| crystal | space group | case | theory | result | experiment |
|---|---|---|---|---|---|
| CrOCl | Pmmn | on the r2SCAN+U+rVV10 structure | PBE0 | computed band gap 4.08 eV | band gap 2.8 eV |
| B2 zirconium cobalt | Pm-3m, No. 221 | - | rev-vdW-DF2 | mean atomic volume 15.8 Å3/atom | volume 16.29 Å³/atom (diffraction) |